{"formula": "CsCuS₆", "sg": "P1̄", "xc": "revTPSS", "remark": "it relaxed far from the starting structure", "lattice parameter a [angstrom]": 7.271, "b-axis lattice constant [angstrom]": 12.544, "lattice parameter c [angstrom]": 11.184, "unit-cell parameter α [deg]": 75.26, "unit cell parameter beta [deg]": 84.81, "interaxial angle gamma [deg]": 79.54}
{"formula": "CsYTe₃O₈", "sg": "R3̄", "xc": "HSE06", "lattice parameter a [angstrom]": 7.323, "lattice parameter c [angstrom]": 29.240, "lab value": "a = 7.377, c = 28.933 Å (298 K, diffraction)"}